{"compound": "ScAlO3 perovskite", "space_group": "Pnma", "system": "-0.75% biaxial strain in the (010) plane", "method": "PBEsol", "average volume per atom [Å^3/atom]": 9.2, "expt.": "unstrained ScAlO3 (Pnma): volume = 9.30 Å³/atom (293 K, diffraction)"}
{"compound": "orthorhombic CoNiGeSi", "space_group": "Pmn21, no. 31", "method": "SevenNet-0 (machine-learned potential)", "K0 [GPa]": 164}
{"compound": "orthorhombic Ti3MoAl8", "space_group": "Amm2, no. 38", "system": "+1.5% uniaxial strain along [100]", "method": "r²SCAN", "length of lattice vector a [angstrom]": 8.006, "b-axis lattice constant [angstrom]": 3.871, "c-axis length [angstrom]": 12.06, "volumetric mass density [g/cm³]": 4.047, "average nearest-neighbour interatomic distance [angstrom]": 2.688, "shortest Ti–X distance (X in the first shell) [angstrom]": 2.687}
{"compound": "hcp Al", "space_group": "P63/mmc", "system": "+0.5% biaxial strain in the (0001) plane", "method": "PBEsol", "lowest Γ-point phonon frequency excluding acoustic modes (imaginary reported as negative) [cm⁻¹]": 141.6}
{"compound": "trigonal RhAgCu", "space_group": "P3m1, no. 156", "method": "PET-OMat-S (machine-learned potential)", "remark": "without LO-TO splitting", "highest-frequency Γ mode without LO–TO splitting [cm⁻¹]": 219}
{"compound": "Ga3AlAs2Sb2", "space_group": "Pmm2", "method": "SevenNet-0 (machine-learned potential)", "K0 [GPa]": 48}
{"compound": "tetragonal La2FeAlO6", "space_group": "P4/mmm, no. 123", "system": "at 3 GPa", "method": "PBE", "volume change [%]": -1.501}
{"compound": "Mg3ZnO4", "space_group": "Cm", "method": "PBEsol", "heat of formation [eV per atom]": -2.43}
{"compound": "SrBiS2F", "system": "sheet", "method": "WC", "directionally averaged hole effective mass (harmonic mean) [m₀]": 0.101}
{"compound": "orthorhombic GeSi7", "space_group": "Pmm2, no. 25", "method": "GFN1-xTB (tight binding)", "lowest Γ-point phonon frequency excluding acoustic modes (imaginary reported as negative) [cm⁻¹]": 92.84}
{"compound": "L10 FePt", "space_group": "P4/mmm", "system": "-0.8% biaxial strain in the (001) plane", "method": "WC", "average volume per atom [Å^3/atom]": 13.4, "expt.": "unstrained FePt (P4/mmm): volume = 13.70 Å³/atom (diffraction)"}
{"compound": "orthorhombic Re3Mn3In2C2", "space_group": "Pmmm, no. 47", "method": "PBEsol", "remark": "not the ground state", "total magnetic moment per atom [Bohr magnetons per atom]": 0.68}
{"compound": "rhombohedral CrTiN2", "space_group": "R-3m, no. 166", "method": "PET-OMat-S (machine-learned potential)", "heat of formation [eV per atom]": -1.11}
{"compound": "trigonal Sr2GeMnO6", "space_group": "P-3m1, no. 164", "system": "at 3 GPa", "method": "PBEsol", "remark": "not the ground state", "CBM effective mass [m₀]": 1.76}
{"compound": "YSnSbS4", "system": "sheet", "method": "AM05", "remark": "doubtful", "electron affinity (EA) [eV]": 4.67}
{"compound": "hexagonal Li2SrHfGe2", "space_group": "P-62m, no. 189", "method": "PBE", "length of lattice vector a [angstrom]": 6.930, "c-axis length [angstrom]": 8.878, "volumetric mass density [g/cm³]": 5.737, "average nearest-neighbour interatomic distance [angstrom]": 2.767, "shortest Li–X distance (X in the first shell) [angstrom]": 2.641, "first-shell Li bond distance (max.) [angstrom]": 2.836}